Crystal & Space group & Case & Functional & Remark & Result & experiment \\
\hline
SrTiPb$_{2}$O$_{6}$ & F-43m, #216 & - & HSE06 & - & computed min. direct gap 3.419 eV & - \\
NaAlSTe & I2$_{1}$2$_{1}$2$_{1}$, #24 & - & HSE06 & - & computed min. direct gap 3.575 eV & - \\
vacancy-ordered double perovskite rubidium hexachloroplatinate(IV) & Fm-3m, #225 & biaxially strained by +0.5% in the (001) plane & vdW-DF2 & - & computed min. direct gap 1.369 eV & - \\
C$_{22}$H$_{18}$O$_{2}$ & P-1, #2 & under an applied pressure of 1 GPa & HSE06+D3(BJ) & - & computed min. direct gap 3.021 eV & - \\
α-N & Pa-3 & - & DD-RSH-CAM & - & computed min. direct gap 15.15 eV & N2 (Pa-3): optical gap 8.5 eV (film, 6 K, VUV absorption) \\
Sr2GaSiP & P21/m & - & r²SCAN & - & computed min. direct gap 0.695 eV & - \\
Al$_{5}$Sb$_{3}$Se$_{3}$ & Pmm2, #25 & +0.8% uniaxial strain parallel to [010] & RS-DDH & - & computed min. direct gap 1.485 eV & - \\
PbZrO3 & R-3 & +0.5% uniaxial strain along [0001] & HSE06 & doubtful: it relaxed to a cell whose proportions differ from the given one's by over 8% & computed min. direct gap 4.896 eV; hole effective mass (harmonic mean over directions) 0.679 m₀; E$_{strained}$ − E$_{unstrained}$ 0.412 meV/atom; applied uniaxial stress (σ > 0 for tension) 0.065 GPa & - \\
ZnIn$_{2}$CdF$_{6}$ & P4/mmm, #123 & under an applied pressure of 3 GPa & GGA-PBEsol & - & computed min. direct gap 2.841 eV & - \\
bismuth(III) telluride & P-3m1, #164 & biaxially strained by +1% in the (0001) plane & HSE06+D3 & - & computed min. direct gap 1.024 eV; hole effective mass (harmonic mean over directions) 0.430 m₀; E$_{strained}$ − E$_{unstrained}$ 1.495 meV/atom; half-trace of the in-plane stress tensor (compression negative) 0.657 GPa & unstrained Bi2Te3 (R-3m): smallest direct gap 0.18 eV, hole mass 0.21 m_e (300 K) \\
Zn$_{6}$S$_{3}$SeTe$_{2}$ & Cm, #8 & - & PBE0 & - & computed min. direct gap 2.295 eV & - \\
La$_{2}$GeBr$_{2}$ & R-3m, #166 & lattice fixed to that of La$_{2}$SnBr$_{2}$ & HSE06+D3 & - & computed min. direct gap 1.154 eV; hole effective mass (harmonic mean over directions) 0.774 m₀ & - \\
C$_{6}$H$_{6}$N$_{4}$O$_{2}$ & P-1, #2 & under an applied pressure of 2 GPa & DD-r2SCANH & - & computed min. direct gap 5.591 eV & - \\
ordered Sc$_{0.625}$Ga$_{0.375}$N & Cmm2, #35 & - & DSH & - & computed min. direct gap 2.400 eV & - \\
C$_{14}$H$_{4}$Te$_{12}$ & P-1, #2 & - & HSEsol+SOC & - & computed min. direct gap 1.080 eV & - \\
HfZrO6 & Pm & - & B3PW91 & - & computed min. direct gap 5.715 eV; median optical excitation energy 11.51 eV & - \\
Ba$_{2}$AgAuTe$_{2}$F$_{2}$ & P-4m2, #115 & - & DD-RSH-CAM & - & computed min. direct gap 2.102 eV & - \\
MgSnC$_{2}$N$_{4}$ & R-3m, #166 & - & GW (G₀W₀@r2SCAN) & - & computed min. direct gap 3.394 eV & - \\
SrSn2Se3 & Immm & +1.2% uniaxial strain along [010] & HSE03 & - & computed min. direct gap 1.084 eV & - \\
CsK$_{2}$F$_{3}$ & P-3m1, #164 & - & evGW@r2SCAN & - & computed min. direct gap 10.75 eV & - \\
Sc$_{3}$Al$_{3}$WO$_{12}$ & R3, #146 & - & LDA & - & computed min. direct gap 3.483 eV & - \\
guanajuatite (bismuth triselenide) & - & -1.5% uniaxial strain parallel to [010] & HSE06 & - & computed min. direct gap 1.555 eV & unstrained Bi2Se3 (trigonal layered, R-3m): band gap 0.2 eV (optical measurement) \\
CdSn$_{4}$Se$_{5}$ & I4/m, #87 & biaxially strained by +0.75% in the (001) plane & r²SCAN & doubtful: the cells may differ in a second way, such as a distortion that only some of them made, so their differences needn't come from the stated change & computed min. direct gap 0.584 eV & - \\
YAg$_{3}$Sb$_{2}$ & P-3m1, #164 & - & r²SCAN & doubtful: the gap is so narrow that the bands may be crossed or inverted & computed min. direct gap 0.407 eV & - \\